Computed values

Na2HgSiSeTe3 (Cm) / DFT-LDA / formation energy from the elements: -0.45 eV per atom
SnGeSi$_{6}$ (Cm, no. 8) / optB86b-vdW / average volume per atom: 22.4 Å3/atom
NaTaO3 (R-3) / r²SCAN / formation energy from the elements: -2.87 eV per atom [lab value: NaTaO3 (orthorhombic perovskite, Pnma): formation enthalpy = -1378 kJ/mol (powder, 298 K, oxide melt solution calorimetry with thermochemical cycle)]
intermetallic Ba$_{2}$CaAu (P4/mmm, no. 123), same cell size and shape as Ba$_{2}$SrAu / HSE / density of electronic states g(E) within roughly 0.2 eV on either side of the Fermi level: 1.004 states/eV per atom / ⟨v$_{F}$⟩: 3.232 10⁵ m/s
Zr2S3Te (P3m1), -1% biaxial strain in the (0001) plane / rVV10 (remark: without LO-TO splitting) / ω$_{max}$(Γ): 322 cm⁻¹
copper zinc zirconium selenide Cu$_{2}$ZnZrSe$_{4}$ (I-42m, no. 121), strained +3% in shear between [001] and [100] / r²SCAN (remark: doubtful) / one-third of the trace of the high-frequency dielectric tensor: 8.973 / polarization-averaged long-wavelength refractive index: 2.995
magnesium cadmium oxide Mg$_{2}$CdO$_{3}$ (P-3m1, no. 164) / DD-r²SCANH / theoretical band-gap energy: 4.91 eV
intermetallic V$_{2}$Mn$_{3}$Al (Cmmm, no. 65), under uniaxial strain of -0.8% in the [100] direction / r²SCAN (remark: doubtful) / magnetization M: 0.67 μB/atom
LaLiSTe (R-3m, no. 166), (10-10) biaxial strain, ε$_{∥}$ = +1.5%, ε$_{⊥}$ = 0 / SevenNet-0 (machine-learned potential) / elastic strain energy: 3.543 meV atom⁻¹ / direction-averaged in-plane stress σ$_{ip}$ (positive for tension): 1.306 GPa
intermetallic Ti$_{4}$AuIn$_{3}$ (P4/mmm, no. 123) / WC / density of electronic states g(E) within roughly 0.2 eV on either side of the Fermi level: 0.871 states/eV per atom
magnesium mercury zinc oxide Mg$_{2}$HgZn$_{2}$O$_{5}$ (R3m, no. 160), at 6 gigapascals / CHGNet 0.3.0+D3(BJ) (machine-learned potential) (remark: without LO-TO splitting) / ω$_{max}$(Γ): 607 cm⁻¹
silver thallium selenide AgTlSe (Pnma, no. 62), (010) in-plane biaxial strain of -1.6% / PET-OMAD-S (machine-learned potential) / elastic strain energy: 1.671 meV atom⁻¹ / direction-averaged in-plane stress σ$_{ip}$ (positive for tension): -0.683 GPa
CdTa3B8 (P6/mmm) / r²SCAN-L (remark: doubtful: it relaxed to a cell whose proportions differ from the given one's by over 8%) / density of electronic states g(E) within roughly 0.4 eV on either side of the Fermi level: 0.258 states/eV per atom
zinc zirconium nitride Zn$_{2}$ZrN$_{2}$ (P-3m1, no. 164), same cell size and shape as Mg$_{2}$ZrN$_{2}$ / GGA-PBEsol (remark: without LO-TO splitting) / ω$_{max}$(Γ): 485 cm⁻¹
beryllium zinc telluride BeZn$_{5}$Te$_{6}$ (P3m1, no. 156) / GGA-PBEsol / average volume per atom: 26.9 Å3/atom
rhombohedral LaFeO3 (R-3c), -1% uniaxial strain along [0001] / r²SCAN / spin polarization P close to the Fermi level: -17.06 % / highest spin magnetic moment among all atomic sites: 4.030 μB / elastic strain energy: 0.966 meV atom⁻¹ / applied uniaxial stress (σ > 0 for tension): -2.332 GPa [lab value: unstrained LaFeO3 (orthorhombic perovskite, Pnma): ordered moment = 4.6 μB (for Fe)]
HgGaSe2 (R-3m) / vdW-DF-C09 / softest optical mode frequency at q = 0 (negative if unstable): 89.23 cm⁻¹
K$_{2}$PtF$_{4}$Cl$_{2}$ (I4/mmm, no. 139) / PET-MAD-S 1.6 (machine-learned potential) (remark: without LO-TO splitting) / ω$_{max}$(Γ): 567 cm⁻¹
CdPbSeTe (P3m1, no. 156) / rVV10 (remark: without LO-TO splitting) / ω$_{max}$(Γ): 160 cm⁻¹
GeSbTe$_{3}$ (P2$_{1}$/m, no. 11) / r²SCAN+rVV10 / softest optical mode frequency at q = 0 (negative if unstable): 39.09 cm⁻¹
SnPtS$_{2}$TeSe (C2/m, no. 12), under uniaxial strain of +1.2% in the [010] direction / r²SCAN+D3(BJ)-ATM+SOC / theoretical band-gap energy: 0.55 eV
barium ruthenium tin oxide (Ba2RuSnO6) (P4/mmm) / r²SCAN (remark: doubtful) / bulk elastic modulus: 167 GPa
cadmium mercury zinc selenide Cd$_{2}$Hg$_{2}$ZnSe$_{5}$ (R3m, no. 160), (10-10) in-plane biaxial strain of -1.2% / HSE / theoretical band-gap energy: 0.59 eV
intermetallic CuAl$_{2}$ (P2/m, no. 10) / PET-MAD-S 1.6 (machine-learned potential) / formation energy from the elements: -0.10 eV per atom [lab value: CuAl2 (I4/mcm): formation enthalpy = -9.75 kcal/mol (298 K)]